## BaAs (space group P-6m2)
PET-MAD-S 1.6 (machine-learned potential) results
atomic volume: 36 Å³/atom

## tetragonal WNi4 (space group I4/m)
HSE06 results
calculated bandgap energy: 0.0 eV

## tetragonal Mn3AuN (space group P-4m2), -1.5% biaxial strain in the (110) plane
r2SCAN results
R(589 nm): 46.27 %
index of refraction n for 589 nm light: 2.686
imaginary refractive index (589 nm): 2.532
index of refraction n for 193 nm light: 1.694
imaginary refractive index (193 nm): 1.842

## tetragonal La2Ni4CoSi3 (space group P-4m2)
MACE-MPA-0 (machine-learned potential) results
atomic volume: 16 Å³/atom

## rhombohedral Zn2HfSiO6 (space group R3)
PBEsol results
mh* (harmonic average over directions): 2.962 m_e
Voigt–Reuss–Hill shear modulus: 105.9 GPa
Hill Young's modulus EH: 273.8 GPa
c11: 413.1 GPa
c12: 175.5 GPa

## triclinic Si6CSn4Ge (space group P1), -1% biaxial strain in the (010) plane
HSE06 results
calculated bandgap energy: 0.3 eV

## triclinic In12C2P3N (space group P1), -1.2% biaxial strain in the (001) plane
HSE06 results
atomic volume: 20 Å³/atom

## orthorhombic ordered LaGe0.25Si0.75 (space group Pmm2), +1.5% biaxial strain in the (001) plane
r2SCAN results
longest La bond length in the first coordination shell: 3.346 Å
lattice strain perpendicular to the (001) planes: -0.847 %

## SrCaS2O8 (space group R-3), -0.8% uniaxial strain along [0001]
HSE12 results
calculated bandgap energy: 8.6 eV

## trigonal Y2Pt3PdAl2 (space group P3m1)
HSE06 results
calculated bandgap energy: 0.0 eV

## rhombohedral Ru2Ag2Co (space group R3m)
PBEsol results
D_calc: 11.24 g/cc
mean NN distance: 2.613 Å
cell length a: 2.699 Å
unit-cell edge length c: 33.48 Å
mean Ag-site bond distance (CN = 12): 2.775 Å

## Au2AgSb (space group P4/mmm)
SCAN results
remark: doubtful: it includes the strain energy of another functional's geometry
formation energy: 0.0 eV per atom

## monoclinic C2H5N3O3 (space group Cc), at 4 GPa
r2SCAN+D3(BJ) results
cell length a: 9.250 Å
b-axis length: 3.266 Å
unit-cell edge length c: 12.34 Å
D_calc: 2.135 g/cc
mean NN distance: 1.089 Å
min. O–1NN distance: 1.027 Å
measured: C2H5N3O3 (Cc): a = 9.397, b = 3.673, c = 12.751 Å (single crystal, 77 K, single-crystal X-ray diffraction, on the paper's own axes)

## monoclinic ordered MnSe0.5Te0.5 (space group Cm)
revTPSS results
net magnetic moment μ: 0.0 μB/atom

## trigonal AgLi2IrH6 (space group P-3m1), -0.5% biaxial strain in the (0001) plane
AM05 results
atomic volume: 10 Å³/atom

## trigonal CoNiAl (space group P3m1)
r2SCAN results
remark: doubtful
Voigt–Reuss–Hill shear modulus: 74.91 GPa
Hill Young's modulus EH: 193.8 GPa
c11: 255.7 GPa
c12: 112.1 GPa
c13: 90.90 GPa
c33: 312.4 GPa

## tetragonal Hg2SiS4 (space group I-42m)
r2SCAN results
calculated Eg (direct): 1.726 eV

## orthorhombic Ru2PtPdNi4 (space group Pmm2)
MACE-MPA-0 (machine-learned potential) results
Voigt–Reuss–Hill shear modulus: 92.74 GPa
Hill Young's modulus EH: 245.0 GPa
Poisson's ratio (Voigt–Reuss–Hill average): 0.321
longitudinal wave speed cL in a polycrystal: 5.454 km s⁻¹
transverse wave speed cT in a polycrystalline solid: 2.802 km s⁻¹
Debye temperature ΘD from the average sound velocity: 397.6 K

## hexagonal BaRh3Zn2 (space group P6/mmm)
OFR2 results
remark: doubtful: the average over energy may be far from the value at the Fermi level itself, and can even change the other way
DOS near EF (about ±0.2 eV): 1.096 states/eV per atom

## ScCr4C4 (space group I4/m)
SevenNet-0 (machine-learned potential) results
atomic volume: 10 Å³/atom

## CH6BF4N3 (space group R3m), at 4 GPa
rVV10 results
atomic volume: 8 Å³/atom
measured: CH6BF4N3 (R3m) at ambient pressure: volume = 9.73 Å³/atom (diffraction)

## trigonal Al2B6N5P3 (space group P3m1)
PBEsol results
formation energy: -0.6 eV per atom

## orthorhombic Ga6AlPSb6 (space group Imm2)
PET-OMat-S (machine-learned potential) results
atomic volume: 28 Å³/atom

## CoCu4Sn7 (space group Cmm2)
r2SCAN results
atomic volume: 20 Å³/atom